Computed values

Task: estimate the DFT-HSE06 result for Pd2Au5Ag2 (space group C2/m, #12) (remark: doubtful: it includes the strain energy of another functional's geometry).
Answer: heat of formation -0.12 eV per atom

Task: estimate the DFT-HSE06 result for a neutral Ge-on-Zn antisite (5-fold site) in Sr2Zn3Ga4Ge (space group P-4m2) (30-atom cell, from the pure elements) (remark: doubtful: it includes the strain energy of another functional's geometry).
Answer: defect formation enthalpy ΔHf -0.09 eV

Q: What does DFT-HSE06 give for a (100) slab of GdCu2Ge2 (space group I4/mmm, #139) (8.1 Å film)?
A: The DOS within ~0.2 eV of EF is 0.374 states/eV per atom, the spin polarization near EF is 26.26 % and the maximum local spin moment is 7.255 μ_B.

Q: What does DFT-PBEsol give for a (11-20) slab of KLiS (space group P6_3/mmc, #194) (4.2 Å film)?
A: The electron affinity (EA) is 1.50 eV.

Task: estimate the PET-OMat-S+D3(BJ) (machine-learned potential) result for Al substituting for Ga (site 4 of 6) in Ga6Te3SeS2 (space group Cm) (1 in 18).
Answer: ΔE_sub -0.01 eV

Task: estimate the DFT-HSE06 result for a (100) slab of IrGeSe (space group P2_1, #4) (11.2 Å film).
Answer: calculated minimum direct band gap 0.505 eV

Task: estimate the DFT-r2SCAN result for a (100) slab of VTaC2 (space group C2/m, #12) (6.5 Å film).
Answer: surface energy γ 1.54 J m⁻²

Task: estimate the LC-ωPBE result for MoPO4 (space group Cmcm, #63) (remark: not the ground state).
Answer: calculated widest gap in the density of states around EF 8.386 eV, calculated highest occupied to lowest unoccupied eigenvalue gap 8.386 eV and maximum local spin moment 2.024 μ_B

Task: estimate the DFT-HSE06 result for a substitutional Sr impurity at the La site (Sr_La) in LaSbP2 (space group Cm, #8) (1 in 9).
Answer: calculated highest occupied to lowest unoccupied eigenvalue gap 0.000 eV

Q: What does HISS give for a (110) slab of RuRh2Ga3 (space group P4/mmm, #123) (8.5 Å film)?
A: The DOS within ~0.2 eV of EF is 0.280 states/eV per atom.

Task: estimate the WC result for a substitutional Pb impurity at the In site (Pb_In) in AgInSe2 (space group R-3m, #166) (1 in 7) (remark: doubtful: it includes the strain energy of another functional's geometry).
Answer: ΔE_sub -0.02 eV

Q: What does PBEsol+DMFT give for the neutral Ru vacancy (V_Ru) in MoRuIrO6 (space group P3m1, #156) (36-atom cell)?
A: The largest screened d-shell local moment in the paramagnetic phase is 1.805 μ_B and the largest instantaneous d-shell magnetic moment is 2.163 μ_B.

Task: estimate the optB86b-vdW result for a substitutional Cr impurity at the vanadium site (Cr_V) in CsCl-type VRu (12.5% Cr).
Answer: DOS within ~0.4 eV of EF 1.464 states/eV per atom, spin polarization near EF 18.65 %, net spin magnetisation per cell 4.477 μ_B and maximum local spin moment 2.418 μ_B

Q: What does DFT-HSE06 give for a substitutional Lu impurity at the Sn site (Lu_Sn) in kesterite Cu2ZnSnS4 (1 in 4)?
A: The calculated widest gap in the density of states around EF is 1.444 eV and the calculated highest occupied to lowest unoccupied eigenvalue gap is 0.000 eV.

Q: What does DFT-PBEsol give for a (110) slab of Pd5Zn4Al (space group P4/mmm, #123) (6.6 Å film)?
A: The work function Φ is 4.85 eV.

Task: estimate the rev-vdW-DF2 result for a substitutional Sn impurity at the Nb site (Sn_Nb) (site 2 of 4) in Nb6WIr (space group Amm2, #38) (16.7% Sn).
Answer: DOS within ~0.4 eV of EF 0.776 states/eV per atom

Task: estimate the DFT-r2SCAN result for FeIr3Ag2Rh10 (space group Pmm2, #25) (close pair).
Answer: d_min(Ag–Ag) 2.726 angstrom

Task: estimate the PET-OMat-S (machine-learned potential) result for NbAs2 (space group C2/m, #12).
Answer: average volume per atom 18.6 Å^3/atom
Experimentally, it has a volume of 18.01 Å³/atom (295 K, diffraction).

Q: What does DFT-r2SCAN give for the (100) surface of In2AlPAs2 (space group I-4m2) (4.2 Å film)?
A: The surface energy γ is 0.58 J m⁻².

Task: estimate the DFT-HSE06 result for La2Cu4AsP2 (space group C222_1, #20).
Answer: calculated bandgap energy 0.00 eV

Task: estimate the CAM-B3LYP result for the neutral In vacancy (V_In) in InAsO4 (space group I4_1/amd, #141) (36-atom cell) (remark: doubtful).
Answer: calculated widest gap in the density of states around EF 5.156 eV, calculated highest occupied to lowest unoccupied eigenvalue gap 5.156 eV, net spin magnetisation per cell 1 μ_B and maximum local spin moment 0.726 μ_B

Task: estimate the r2SCAN+D3(BJ)-ATM result for Cl substituting for O in BaSc2O4 (space group I41/amd) (1 in 16).
Answer: net spin magnetisation per cell 1 μ_B and maximum local spin moment 0.176 μ_B

Q: What does HISS give for a (001) slab of Sr2Pb (space group Pnma, #62) (10.1 Å film)?
A: The electron affinity (EA) is 2.44 eV.

Q: What does r2SCAN+SOC give for the (110) surface of Ti2WRu (space group P4/mmm) (6.5 Å film)?
A: The DOS within ~0.2 eV of EF is 1.346 states/eV per atom.

Task: estimate the DFT-HSE06 result for a 2D sheet of PtPd2Te3Se3.
Answer: cell length a 6.631 angstrom and distance between the outermost atomic planes 2.682 angstrom

Task: estimate the r2SCAN+rVV10 result for a substitutional Ni impurity at the Pd site (Ni_Pd) (6-fold site) in LuPdAl (space group P31m, #157) (1 in 9).
Answer: DOS within ~0.4 eV of EF 0.590 states/eV per atom

Q: What does TM give for the neutral Cu vacancy (V_Cu) in Ag2CuSn (space group P4/mmm, #123) (32-atom cell)?
A: The DOS within ~0.4 eV of EF is 0.315 states/eV per atom.

Task: estimate the r2SCAN+D3(BJ)-ATM+SOC result for a neutral Ga vacancy (next to 4 Sb) in InGa3N2Sb2 (space group R3m) (32-atom cell).
Answer: DOS within ~0.4 eV of EF 0.179 states/eV per atom

Q: What does DFT-PBEsol give for a substitutional Hg impurity at the Zn site (Hg_Zn) (site 1 of 5) in MgZn5SeTe5 (space group P1, #1) (1 in 10)?
A: The calculated widest gap in the density of states around EF is 0.969 eV and the calculated highest occupied to lowest unoccupied eigenvalue gap is 0.969 eV.

Q: What does HISS give for a substitutional Cl impurity at the Se site (Cl_Se) in Mg2CuGaSe4 (space group I-42m, #121) (1 in 20)?
A: The calculated widest gap in the density of states around EF is 1.338 eV, the calculated highest occupied to lowest unoccupied eigenvalue gap is 0.987 eV, the net spin magnetisation per cell is 1 μ_B and the maximum local spin moment is 0.283 μ_B.

Task: estimate the rVV10 result for HfFePtAl (space group F-43m, #216).
Answer: DOS within ~0.4 eV of EF 0.522 states/eV per atom, spin polarization near EF 38.16 % and maximum local spin moment 1.142 μ_B

Task: estimate the DFT-PBEsol result for Ru2CoNi (space group P-6m2).
Answer: DOS within ~0.2 eV of EF 1.096 states/eV per atom, mean Fermi velocity ⟨vF⟩ 3.384 10⁵ m/s, spin polarization near EF 8.22 %, polycrystalline shear modulus in the Voigt-Reuss-Hill approximation 129.4 GPa, Young's modulus (Voigt–Reuss–Hill average) 337.6 GPa and elastic stiffness c11 477.1 GPa